crystal & symmetry & system & theory & remark & result & experiment \\
\hline
Gd$_{3}$InO$_{6}$ & R$\bar{3}$, rhombohedral & Tl substituting for In (TlIn) (site 2 of 2), 1 in 4 & HISS & - & computed largest gap near E$_{F}$ 5.178 eV; computed energy gap between occupied and unoccupied states 5.178 eV; cell spin magnetic moment 84 Bohr magnetons; largest on-site spin moment 6.923 Bohr magnetons & - \\
Ga$_{3}$Al$_{3}$P$_{4}$Sb$_{2}$ & Cm, monoclinic & In substituting for Al (InAl) (site 1 of 3), 1 in 9 & optB88-vdW & - & computed largest gap near E$_{F}$ 0.842 eV; computed energy gap between occupied and unoccupied states 0.842 eV & - \\
Cs$_{4}$SrSn$_{3}$Se$_{9}$ & R3, rhombohedral & - & WC & - & computed largest gap near E$_{F}$ 1.625 eV; computed energy gap between occupied and unoccupied states 1.625 eV & - \\
β-Al2TiO5 & Cmcm & S substituting for O (next to 2 Al and 1 Ti), 1 in 30 & GGA-PBEsol & - & computed largest gap near E$_{F}$ 2.295 eV; computed energy gap between occupied and unoccupied states 2.295 eV & - \\
SnS2 & R-3m & - & HSE06 & - & computed largest gap near E$_{F}$ 2.257 eV; computed energy gap between occupied and unoccupied states 2.257 eV & SnS2 (P-3m1): band gap = 2.1 eV (n-type) \\
CaSO$_{4}$ & I4$_{1}$/a, tetragonal & neutral Ca vacancy (VCa), 24-atom cell & HSE06 & - & computed largest gap near E$_{F}$ 7.325 eV; computed energy gap between occupied and unoccupied states 0.099 eV; cell spin magnetic moment 2 Bohr magnetons; largest on-site spin moment 0.211 Bohr magnetons & - \\
ordered Mg$_{0.5}$Cd$_{0.25}$Zn$_{0.25}$Te & R3m, rhombohedral & neutral Te vacancy (VTe) (next to 1 Cd and 3 Zn), 32-atom cell & HSE06 & - & computed largest gap near E$_{F}$ 1.864 eV; computed energy gap between occupied and unoccupied states 1.864 eV & - \\
HfSTe & - & Sn substituting for Hf (SnHf) (12-fold site) in a sheet, 1 in 12 & HISS & doubtful & computed largest gap near E$_{F}$ 0.305 eV; computed energy gap between occupied and unoccupied states 0.305 eV & - \\
epsilon-MoO$_{3}$ & - & Bi substituting for Mo (BiMo), 12.5% Bi & DSH & - & computed largest gap near E$_{F}$ 3.593 eV; computed energy gap between occupied and unoccupied states 3.593 eV; cell spin magnetic moment 1 Bohr magnetons & undoped MoO3 (orthorhombic layer structure, Pbnm, Pnma): band gap = 3.05 eV (298 K) \\
CaWO4 & I41/a & Ru substituting for Ca, 10% Ru & r²SCAN & - & computed largest gap near E$_{F}$ 1.100 eV; computed energy gap between occupied and unoccupied states 1.100 eV & - \\
β-MgMoO$_{4}$ & - & vanadium substituting for Mo (site 2 of 2), 1 in 4 & LDA+U+SOC & - & computed largest gap near E$_{F}$ 3.655 eV; computed energy gap between occupied and unoccupied states 0.000 eV & undoped MgMoO4 (C2/m): band gap = 4.97 eV (single crystal, optical absorption edge) \\
beta-Si$_{3}$N$_{4}$ & - & Pb substituting for Si (PbSi), 4.17% Pb & GGA-PBEsol & - & computed largest gap near E$_{F}$ 2.684 eV; computed energy gap between occupied and unoccupied states 2.684 eV & undoped Si3N4 (amorphous): band gap = 5.0 eV (298 K) \\
ilmenite ZnSnO$_{3}$ & - & - & PBEsol+U & - & computed largest gap near E$_{F}$ 1.874 eV; computed energy gap between occupied and unoccupied states 1.874 eV & optical gap = 3.7 eV (at an unstated temperature, by optical absorption) \\
HgZn$_{2}$S$_{3}$ & R3, rhombohedral & - & HSE06 & - & computed largest gap near E$_{F}$ 2.024 eV; computed energy gap between occupied and unoccupied states 2.024 eV & - \\
BiGaO3 & Pnma & neutral Ga-on-Bi antisite, 40-atom cell & HSE06 & - & computed largest gap near E$_{F}$ 3.752 eV; computed energy gap between occupied and unoccupied states 3.752 eV & - \\
KAs2 & C2/m & Sr substituting for K, 1 in 12 & HSE06 & - & computed largest gap near E$_{F}$ 0.554 eV; computed energy gap between occupied and unoccupied states 0.000 eV & - \\